Task: estimate the OFR2 result for MgH4O2I2 (C2/m).
Answer: effective mass of electrons 0.33 mₑ

Task: estimate the HSE result for β-cristobalite SiO2 (I-42d).
Answer: calculated Eg 7.69 eV
As measured, SiO2 (amorphous, fused silica) has a band gap of 9.0 eV (298 K).

Task: estimate the GGA-PBEsol result for Ta3MoSi2C2 (P3m1).
Answer: lowest zone-centre optic mode frequency (negative when imaginary) 88.75 cm^-1, phonon resistivity ρph perpendicular to c at T = 300 K 25.33 μΩ·cm, phonon contribution to the c-axis resistivity at 300 K 31.91 μΩ·cm, λ 0.459 and electronic mean free path at T = 300 K 6.196 nm

Q: What does HSE give for CdZn5Se6 (P3m1)?
A: The calculated Eg is 1.99 eV.
When CdZn5Se6 (alloy, F-43m) is measured, the band gap is 2.43 eV (295 K, free-exciton photoluminescence).

Q: What does GGA-PBEsol give for Co7Cu (Fm-3m)?
A: The volume per atom is 10.5 Å³ per atom.

Task: estimate the WC result for SrLi (P4/mmm) (remark: doubtful: it includes the strain energy of another functional's geometry).
Answer: ΔE_mix vs. Fm-3m Sr and Fm-3m Li 21.34 meV atom⁻¹

Q: What does r²SCAN give for In3Al2GaSb6 (P31m) (+1.5% biaxial strain in the (0001) plane, other dimensions held)?
A: The lowest zone-centre optic mode frequency (negative when imaginary) is 39.79 cm^-1.

Q: What does HSE give for MgYAuAg (F-43m)?
A: The calculated Eg is 0.00 eV.

Task: estimate the HSE result for GaAl2N3 (P3m1) (at 4.5 GPa).
Answer: calculated Eg 4.28 eV
When GaAl2N3 (alloy, P63mc) is measured, the band gap is 4.87 eV (film, optical transmittance and reflectance).

Task: estimate the r²SCAN result for Ag2TlPO4 (I-42m).
Answer: lowest zone-centre optic mode frequency (negative when imaginary) 11.73 cm^-1

Task: estimate the r²SCAN result for Zr2FeZn (P4/mmm).
Answer: stiffness matrix element C12 79.92 GPa, stiffness matrix element C13 79.23 GPa, stiffness matrix element C33 155.6 GPa, stiffness matrix element C44 28.13 GPa, largest single-site spin moment (m_max) 1.851 μ_B and ν (Hill average) 0.346

Q: What does r²SCAN give for ScVO4 (P2/c) (at 3 GPa)?
A: The volume per atom is 10.0 Å³ per atom.
Experiment gives ScVO4 (I41/amd) at ambient pressure a volume of 11.72 Å³/atom (diffraction).

Task: estimate the HSE result for full-Heusler MnCo2Al (remark: doubtful; without LO-TO splitting).
Answer: highest phonon wavenumber at q = 0 (without LO–TO splitting) 291 cm^-1

Q: What does AK13 give for RbO2Cl (Cmcm)?
A: The average electronic part of the relative permittivity is 2.211 and the directionally averaged long-wavelength refractive index is 1.487.

Q: What does GGA-PBEsol give for Rb2NaLiSe2 (P-4m2) (remark: doubtful)?
A: The average κL at 300 K is 0.941 W m⁻¹ K⁻¹, the lattice thermal conductivity perpendicular to the c axis at 300 K is 0.999 W m⁻¹ K⁻¹, the κL,c(300 K) is 0.825 W m⁻¹ K⁻¹ and the Tr(κL)/3 at 300 K with zero isotopic mass variance is 0.946 W m⁻¹ K⁻¹.

Q: What does PET-OMat-S (machine-learned potential) give for SrIn2H2 (P-3m1)?
A: The lowest zone-centre optic mode frequency (negative when imaginary) is 53.68 cm^-1.

Q: What does evGW0@r²SCAN give for AlB2P2As (I-4m2) (under biaxial strain of -1% in the (001) plane)?
A: The calculated Eg^dir is 1.696 eV.

Task: estimate the optB88-vdW result for TiP (Fm-3m).
Answer: electronic density of states near the Fermi level (within about 0.2 eV) 0.696 states/eV per atom and ⟨vF⟩ 4.869 10⁵ m/s

Task: estimate the HSE result for AgCuIn2Te4 (I-42m) (under biaxial strain of -2% in the (001) plane).
Answer: calculated Eg 0.77 eV

Task: estimate the MACE-MPA-0 (machine-learned potential) result for Sr2ZnO2Br2 (C2/m) (biaxially strained by +1% in the (100) plane, cell otherwise fixed).
Answer: strain-induced change in total energy 1.228 meV atom⁻¹ and average of the two in-plane principal stresses (tension taken as positive) 0.859 GPa

Task: estimate the r²SCAN+D3(BJ)-ATM result for Sc2N (P6_3mc).
Answer: volume per atom 15.9 Å³ per atom

Q: What does HSE give for ZrInSn2 (P4/mmm)?
A: The heat of formation is -0.12 eV per atom.

Task: estimate the PBEsol+D3(BJ) result for AgAl3As2Te2 (P-4m2) (remark: doubtful).
Answer: average electronic part of the relative permittivity 9.565 and directionally averaged long-wavelength refractive index 3.093

Q: What does r²SCAN give for Li2AgPSeS3 (Cm)?
A: The average distance from S to the nearest atom is 2.055 angstrom and the average distance from Se to the nearest atom is 2.219 angstrom.